## AlVO₄ (space group F4̄3m)
r2SCAN-L results
CBM effective mass: 3.59 m0

## BaSrBiI (space group R3m)
HISS results
single-crystal elastic constant C13: 13.43 GPa
single-crystal elastic constant C33: 27.83 GPa
single-crystal elastic constant C44: 12.09 GPa
VRH Poisson's ratio: 0.260
polycrystalline longitudinal sound velocity: 2.658 km s⁻¹
S-wave velocity of the polycrystalline material: 1.514 km s⁻¹

## ordered Al₀.₂Sc₀.₆Ga₀.₂N (space group R3m)
HSE06 hybrid DFT results
computed energy gap: 1.49 eV

## Pt3Ni3Ge2Si (space group P-62m)
SCAN results
remark: doubtful: it includes the strain energy of another functional's geometry
E_f: -0.53 eV per atom

## BaCa₃CdTe₅ (space group Cm)
DFT (PBEsol) results
lowest optical-branch frequency at the BZ center (negative for an imaginary mode): 26.42 cm^-1
mean high-frequency relative permittivity: 7.921
directionally averaged long-wavelength refractive index: 2.814

## Cu2ZnSnSeTe3 (space group Cm)
DFT (PBEsol) results
remark: without LO-TO splitting
maximum zone-center phonon frequency (no LO-TO splitting): 204 cm^-1

## LiRh₂Si (space group Fm3̄m)
AM05 results
remark: without LO-TO splitting
maximum zone-center phonon frequency (no LO-TO splitting): 511 cm^-1

## ZrHfTiO (space group Immm)
HSE06 hybrid DFT results
E_f: -1.45 eV per atom

## Sr3Ca3Co2CuAl3 (space group Cm)
DFT (PBEsol) results
bulk modulus K: 27 GPa

## MgPtPd₂ (space group P4/mmm), -2% (001) biaxial strain
HSE12s results
average DOS within approximately ±0.2 eV of the Fermi level: 0.661 states/eV per atom
mean Fermi speed: 4.846 10⁵ m/s
avg. in-plane stress (+ = tension): -3.026 GPa

## chalcopyrite ZnSnAs₂, -0.5% (001) biaxial strain
DFT (PBEsol) results
lowest optical-branch frequency at the BZ center (negative for an imaginary mode): 58.73 cm^-1

## Ta₂ZrCN₂ (space group P3m1)
OFR2 results
average DOS within approximately ±0.2 eV of the Fermi level: 0.397 states/eV per atom

## SnHfSi₂O₇ (space group C2)
r2SCAN meta-GGA results
remark: doubtful
hole eff. mass (directional harmonic avg.): 1.940 m0

## Rb2InLuS4 (space group P2/m)
optPBE-vdW results
remark: without LO-TO splitting
maximum zone-center phonon frequency (no LO-TO splitting): 279 cm^-1

## SrPbCu2As2 (space group P-3m1)
HSE12 results
single-crystal elastic constant C44: 35.21 GPa
VRH Poisson's ratio: 0.252
polycrystalline longitudinal sound velocity: 4.003 km s⁻¹
S-wave velocity of the polycrystalline material: 2.305 km s⁻¹
θD from the mean sound velocity: 271.8 K

## Zr₂PdH₂ (space group I4/mmm)
DFT (PBEsol) results
remark: without LO-TO splitting
maximum zone-center phonon frequency (no LO-TO splitting): 1164 cm^-1

## Sr₂Pb₃GeSb₃As (space group Cm)
HLE16 results
remark: doubtful: the gap is so narrow that the bands may be inverted
CBM effective mass: 0.34 m0

## SnPbSi2O8 (space group P2/m)
PET-OMAD-S (machine-learned potential) results
remark: without LO-TO splitting
maximum zone-center phonon frequency (no LO-TO splitting): 865 cm^-1

## CuS (space group F4̄3m)
DFT (PBEsol) results
remark: without LO-TO splitting
maximum zone-center phonon frequency (no LO-TO splitting): 288 cm^-1
experiment: CuS (P63/mmc): highest zone-centre phonon 475 cm⁻¹ (film, Raman spectroscopy)

## Rh₂ZnAl (space group Fm3̄m), -1% uniaxial deformation along [001]
DFT-LDA results
remark: without LO-TO splitting
maximum zone-center phonon frequency (no LO-TO splitting): 326 cm^-1

## ordered Mg₀.₇₅Zn₀.₂₅O (space group C2/m), at 3 gigapascals
HSEsol results
computed energy gap: 5.18 eV

## BaLaAl₂Ge₂ (space group P3̄m1)
DFT-LDA results
average DOS within approximately ±0.2 eV of the Fermi level: 0.458 states/eV per atom

## FeNi₂Te₃ (space group R3̄c)
DFT (PBEsol) results
average DOS within approximately ±0.4 eV of the Fermi level: 0.759 states/eV per atom
spin polarisation near the Fermi level: -3.77 %
G_Hill: 52.27 GPa
Hill Young's modulus EH: 135.7 GPa
frequency of the highest optical mode at Γ in the computed cell: 236.2 cm^-1
max. atomic spin moment ms: 0.557 Bohr magnetons

## BaFeRhP₂ (space group I4̄m2)
r2SCAN+rVV10 results
E_f: -0.93 eV per atom

## ordered Ga₀.₈Al₀.₂Sb₀.₈As₀.₂ (space group Imm2)
HSE06 hybrid DFT results
remark: doubtful: it includes the strain energy of another functional's geometry
E_f: -0.28 eV per atom

## ordered NbMoSe₂.₅Te₁.₅ (space group P3m1)
DFT-LDA results
average DOS within approximately ±0.4 eV of the Fermi level: 0.462 states/eV per atom
max. atomic spin moment ms: 0.000 Bohr magnetons

## Sc₂O (space group P6₃mc), in the Sc₂N lattice
DFT (PBEsol) results
average DOS within approximately ±0.2 eV of the Fermi level: 0.848 states/eV per atom
directionally averaged bare plasma frequency: 2.518 eV
ωp (basal plane): 2.505 eV
ωp ∥ c: 2.542 eV
orientation-averaged ρλ product: 15.89 10⁻¹⁶ Ω m²
bulk resistivity × MFP, basal plane: 16.02 10⁻¹⁶ Ω m²

## SrNiSnN (space group P4/nmm)
DFT (PBEsol) results
remark: doubtful
average DOS within approximately ±0.2 eV of the Fermi level: 0.273 states/eV per atom

## L12 Cu₃Al (space group Pm3̄m)
DFT (PBEsol) results
average DOS within approximately ±0.2 eV of the Fermi level: 0.296 states/eV per atom
mean Fermi speed: 10.61 10⁵ m/s
G_Hill: 53.15 GPa
Hill Young's modulus EH: 142.6 GPa
structural energy difference relative to the Fm3̄m form: -12.65 meV atom⁻¹
VRH Poisson's ratio: 0.342
experiment: Cu3Al (bcc, Im-3m): Young's modulus 81.4 GPa (polycrystal, 873 K)

## CaZn₂O₃ (space group P31m)
PET-OMAD-S (machine-learned potential) results
V/N: 13.4 Å³ per atom

## Zr3SiC (space group Pm-3m)
HSE06 hybrid DFT results
bulk modulus K: 153 GPa

## V₂CSe₂ (space group R3̄m), in the Nb₂CSe₂ lattice
HSE12s results
computed energy gap: 0.00 eV